- zinc-blende AlAs (F-43m), -3% uniaxial strain along [110]: r2SCAN density 3.759 g/cm³, mean distance to the nearest neighbour 2.436 Å, shortest distance from As to its first shell of neighbours 2.436 Å, longest distance from As to its first shell of neighbours 2.456 Å, mean transverse strain 0.709 %; vs experiment: unstrained AlAs (F-43m): density 3.729 g/cm³ (300 K)
- InGaNAs (R3m, no. 160), under biaxial strain of -2% in the (0001) plane: LDA (remark: doubtful) energy relative to the unstrained cell 7.494 meV/atom
- LuScB2O6 (R-3, no. 148), -1% uniaxial deformation along [0001]: HSE06+BSE (remark: doubtful) binding energy of the lowest direct exciton 0.971 eV, energy of the lowest bright exciton 5.634 eV, refractive index at 589 nm with excitons 1.917
- CaPdO3 (P6322, no. 182): HSE06 calculated smallest direct gap 3.560 eV
- YbCo2Ge2 (I4/mmm, no. 139): r2SCAN calculated band gap 0.00 eV
- VNb2TaC4 (Pmmm, no. 47): PBEsol elastic Debye temperature 733.8 K
- MgLu2SnO6 (R-3, no. 148): SevenNet-0 (machine-learned potential) elastic constant C44 55.30 GPa, Poisson's ratio (Hill average) 0.256, longitudinal speed of sound in a polycrystal 4.958 km/s, transverse speed of sound in a polycrystal 2.840 km/s, elastic Debye temperature 401.4 K
- ZrPtNi4 (F-43m, no. 216), pressure: 2.5 GPa: PET-OMat-S (machine-learned potential) (remark: without LO-TO splitting) top optical phonon 381 cm-1
- 15R-silicon carbide, under biaxial strain of +1.6% in the (11-20) plane: MACE-MPA-0 (machine-learned potential) (remark: without LO-TO splitting) top optical phonon 830 cm-1; vs experiment: unstrained SiC (15R, R3m): highest zone-centre phonon 965 cm⁻¹ (Raman)
- V6Mo3Al2Zn (Immm, no. 71): PBEsol volume 13.8 Å³/atom
- Ti4Co3Cu (Pmmm, no. 47), shear strain of +3% between the [100] and [010] directions: PBEsol (remark: without LO-TO splitting) top optical phonon 307 cm-1
- Hf2SnVO8 (Cmm2, no. 35): PBEsol+DMFT largest lasting moment of a d shell in the paramagnet 1.002 μB, largest instantaneous moment of a d shell 1.524 μB
- ordered HgSe0.6Te0.4 (C2/m, no. 12): WC density of states within about 0.2 eV of the Fermi level 0.438 states/eV per atom
- Rb2MoF4Br2 (I4/mmm, no. 139): HSE06 largest spin moment on one atom 1.214 μB
- Sc2In3YN6 (C2/m, no. 12): LDA (remark: doubtful: it includes the strain energy of another functional's geometry) energy of formation -1.31 eV/atom
- TiReSSe3 (P3m1): r²SCAN+rVV10 density of states within about 0.2 eV of the Fermi level 0.549 states/eV per atom, spin polarisation near the Fermi level 64.20 %, largest spin moment on one atom 0.691 μB
- FeMoAl (P-3m1): PBEsol+DMFT (remark: not the ground state) calculated band gap 0.00 eV
- Hg2Zn3Se4Te (R3m, no. 160), pressure: 2 GPa: r²SCAN+D3(BJ) volume 25.3 Å³/atom
- Be2SSe (P-4m2), at 2 GPa: HSE12s volume 15.2 Å³/atom
- GaB3N3As (R3m, no. 160), at the lattice parameters of AlB3N3As: HISS+SOC calculated band gap 0.00 eV
- CaPdH4 (Immm, no. 71): r2SCAN lattice constant a 3.859 Å, lattice constant b 4.883 Å, lattice constant c 6.847 Å, density 3.875 g/cm³, mean distance to the nearest neighbour 1.783 Å, mean distance from Pd to its 4 nearest neighbours 1.628 Å
- Sc6Al2CN (Fm-3m, no. 225), -1.2% uniaxial deformation along [111]: MS1 density of states within about 0.2 eV of the Fermi level 0.318 states/eV per atom, energy relative to the unstrained cell 1.918 meV/atom, uniaxial stress, positive in tension -2.501 GPa
- Ni2AuSn2 (P3m1, no. 156), pressure: 9 GPa: mBEEF volume 15.6 Å³/atom
- Mo3S3Se2Te (P3m1, no. 156): r2SCAN density of states within about 0.2 eV of the Fermi level 0.392 states/eV per atom
- Hf3ZrC2N2 (Cmmm, no. 65): PBEsol density of states within about 0.2 eV of the Fermi level 0.231 states/eV per atom
- BaSrPb4Te6 (C2/m, no. 12): HSE06 calculated band gap 1.82 eV
- TiTaMo2O6 (R3, no. 146), at the lattice parameters of TiVMo2O6: PBEsol+DMFT calculated band gap 0.00 eV
- Mg2BiSbO6 (R-3, no. 148): r²SCAN+D3(BJ) mean electron mass 0.39 m_e
- BAl2P2Sb (P3m1, no. 156): PET-MAD-S 1.6 (machine-learned potential) bulk modulus 84 GPa
- LiNi2AsP (Cmcm): PBEsol density 5.553 g/cm³, mean distance to the nearest neighbour 2.355 Å, lattice constant a 5.433 Å, lattice constant b 9.457 Å, lattice constant c 5.360 Å, mean distance from P to its 5 nearest neighbours 2.215 Å
- wurtzite boron phosphide, +2% uniaxial deformation along [11-20]: rMGGAC calculated smallest direct gap 2.935 eV; vs experiment: BP (F-43m): smallest direct gap 4.25 eV (film, photo- and electroreflectance)
- Li2ScRhO4 (P2/m, no. 10): SevenNet-l3i5 (machine-learned potential) energy of formation -2.10 eV/atom